Calculated properties

HSEsol run on double perovskite Ba2InSbO6 finished: calculated minimum direct band gap = 2.450 eV
PBEsol0 run on cubic double perovskite Pb2MgWO6 finished: calculated minimum direct band gap = 4.636 eV
HSEsol run on 3C-SiC [No. 216], +0.5% isotropic strain within the (001) plane finished: calculated minimum direct band gap = 5.677 eV [experiment: unstrained SiC (cubic, F-43m): smallest direct gap = 6.0 eV (300 K)]
B3LYP run on rocksalt NaF, P = 1.5 GPa finished: calculated minimum direct band gap = 8.855 eV [experiment: NaF (NaCl structure, Fm-3m) at ambient pressure: band gap = 11.6 eV]
HSE06@PBE run on ZnSiN2 [No. 156], -2% isotropic strain within the (0001) plane finished: calculated minimum direct band gap = 2.378 eV
DFT-PBEsol run on BaScGeH [No. 156], keeping the BaAlGeH lattice finished: calculated minimum direct band gap = 1.121 eV
revPBE run on delafossite ScCuO2 [No. 166], P = 2.5 GPa finished: calculated minimum direct band gap = 2.252 eV [experiment: ScCuO2 (3-layer polytype, R-3m) at ambient pressure: optical gap = 3.88 eV (powder, UV-vis absorption spectra)]
DFT (r2SCAN) run on GaAs, -1.5% [110] uniaxial strain finished: calculated minimum direct band gap = 0.907 eV [experiment: unstrained GaAs (zincblende, F-43m): band gap = 1.42 eV (300 K, spectroscopic ellipsometry)]
HSE06@PBE run on SrGaSnH [No. 156], +1.6% isotropic strain within the (0001) plane finished: calculated minimum direct band gap = 0.996 eV
hybrid DFT (HSE06) run on antifluorite Li2O, +2% isotropic strain within the (001) plane finished: calculated minimum direct band gap = 6.797 eV
GLLB-SC run on CdTe, -0.5% isotropic strain within the (001) plane finished: calculated minimum direct band gap = 1.429 eV [experiment: unstrained CdTe (cubic, F-43m): band gap = 1.45 eV]
DFT-PBEsol run on calcite-type ScBO3 finished: calculated minimum direct band gap = 4.231 eV
HSE06@PBE run on cubic CdS [No. 216] finished: calculated minimum direct band gap = 2.024 eV [experiment: band gap = 2.4 eV (zincblende, 300 K, direct)]
GW (G₀W₀@LDA) run on cubic Li3Bi finished: calculated minimum direct band gap = 1.848 eV
DFT (r2SCAN) run on perovskite KTaO3, -4.5% axial strain along [001] at fixed cross-section finished: calculated minimum direct band gap = 3.225 eV [experiment: unstrained KTaO3 (Pm-3m): smallest direct gap = 4.15 eV (295 K, spectroscopic ellipsometry)]
DFT-PBEsol run on rhombohedral Al4C3 [No. 166], P = 4 GPa finished: calculated minimum direct band gap = 1.913 eV